Simulation summary

Compound; Space group; System; observed; Method; Remark; Result
AlCuNiTa; F-43m; -; -; DFT-LDA; -; "average DOS within approximately ±0.2 eV of the Fermi level 0.473 states/eV per atom; average Fermi velocity 4.487 10⁵ m/s; modulus of rigidity (Hill average) 60.14 GPa; isotropic Young's modulus in the Voigt–Reuss–Hill (VRH) scheme 164.4 GPa; C11 246.1 GPa; C12 185.3 GPa"
ordered PdIn0.5Al0.5; P4/mmm; -; -; HSE06 hybrid DFT; -; V/N 15.9 A^3/atom
GaAlSc6Si4; C2/m; (001) in-plane biaxial strain of +1.6%; -; HSE06 hybrid DFT; -; calculated band gap 0.00 eV
BeZnTe2; Pmn21; +2.4% uniaxial strain along [001]; -; GGA-PBEsol; without LO-TO splitting; ω_max(Γ) 484 cm⁻¹
PtRh2Ru; I-4m2; +0.5% strain applied along the [001] axis; -; PET-OMat-S (machine-learned potential); -; lowest optical-branch frequency at the BZ center (negative for an imaginary mode) 145.9 cm⁻¹
AlCuCo2; I4/mmm; -; -; r2SCAN meta-GGA; -; lowest optical-branch frequency at the BZ center (negative for an imaginary mode) 188.1 cm⁻¹
BiZn4CsAs2; P4/mmm; pressurized to 2 GPa; -; SCAN; -; calculated band gap 0.00 eV
WZnN2; P63/mmc; -; -; DFT-LDA; doubtful: it includes the strain energy of another functional's geometry; formation enthalpy -0.61 eV atom⁻¹
CaF2-type platinum dialuminide; -; -; volume = 17.20 Å³/atom (diffraction); SevenNet-0 (machine-learned potential); -; V/N 17.5 A^3/atom
Li2HgSnSeTe3; Cm; +2.4% uniaxial strain along [010], other dimensions held; -; PET-OMat-S (machine-learned potential); -; "energy difference ΔE with respect to the unstrained lattice 2.745 meV/atom; uniaxial tensile stress (negative in compression) 1.108 GPa"
Ag2CdSiSe2Te2; C2; -; -; mBJ; -; harmonic average of the effective mass of holes over crystal directions 1.048 m₀
InGaP2O8; C2; -; -; DFT-LDA; -; formation enthalpy -2.34 eV atom⁻¹
Al3Ru2; P-3m1; -; -; DFT-LDA; -; V/N 14.9 A^3/atom
Zn3CdS2Te2; Pm; -; -; DFT-LDA; -; lowest optical-branch frequency at the BZ center (negative for an imaginary mode) 37.89 cm⁻¹
KRbH2I4; I222; -; -; GGA-PBEsol; -; calculated band gap 3.76 eV
ordered In0.2Al0.8N; Imm2; -; -; PET-MAD-S 1.6 (machine-learned potential); -; Debye characteristic temperature from elastic data 755.4 K